First-principles data

EuRhGa [P4/nmm, No. 129] was studied in DFT (r2SCAN), where its density of states within about 0.2 eV of the Fermi level equals 0.970 states/eV per atom, its spin polarisation near the Fermi level equals 82.02 %, its shear modulus (Hill average) equals 29.85 GPa, its Young's modulus (Hill average) equals 75.62 GPa, its elastic constant C11 equals 108.3 GPa and its elastic constant C12 equals 43.85 GPa. BaIBr [Pnma] was studied in DFT (r2SCAN), where its calculated band gap equals 3.98 eV. Experimentally, it has a band gap of 5.58 eV (measured exciton peak). Within DFT (PBEsol), Ga2AlN2As [P3m1] (on the lattice of Ga2AlN2P) is found to have a density of states within about 0.4 eV of the Fermi level of 0.135 states/eV per atom. Within SevenNet-l3i5 (machine-learned potential), InGa2N2As [P3m1] (+1.2% biaxial strain in the (10-10) plane) is found to have a lowest optical phonon at the zone centre (negative if imaginary) of 56.31 cm⁻¹. Cd₃BeSeTe₃ [Pmm2, No. 25] was studied in PET-OMAD-S (machine-learned potential), where its lowest optical phonon at the zone centre (negative if imaginary) equals 35.33 cm⁻¹. ordered WS₁.₂₅Se₀.₇₅ [P3m1, No. 156] (under 1.5 GPa pressure) was studied in r2SCAN+D3(BJ), where its calculated smallest direct gap equals 0.798 eV. Within BEEF-vdW, BaMgCu₂P₂ [P-3m1, No. 164] (under biaxial strain of -1% in the (11-20) plane) is found to have a density of states within about 0.2 eV of the Fermi level of 0.072 states/eV per atom, an energy relative to the unstrained cell of 1.762 meV/atom and a mean in-plane stress, positive in tension of -1.456 GPa. Within r2SCAN+SOC, BaSrAl₂Ga₂O₈ [P-3, No. 147] ((0001)-plane biaxial strain: +1%, cell clamped out of plane) is found to have a calculated band gap of 4.21 eV. Within SevenNet-l3i5 (machine-learned potential), Fe3Ge [Pm-3n] is found to have a formation energy of -0.17 eV/atom. Within DFT (r2SCAN), Ba₂RuZnO₆ [Fm-3m, No. 225] (remark: not the ground state) is found to have a density of states within about 0.2 eV of the Fermi level of 0.500 states/eV per atom, a spin polarisation near the Fermi level of 100 % and a largest spin moment on one atom of 1.189 μB. Ti2CrFe [Fm-3m] was studied in RPA@PBEsol (remark: doubtful: it includes the strain energy of another functional's geometry), where its formation energy equals -0.13 eV/atom. Within DD-r2SCANH, Mg₂CdZn₃O₆ [P3m1, No. 156] (under biaxial strain of +0.8% in the (10-10) plane) is found to have a calculated band gap of 3.90 eV.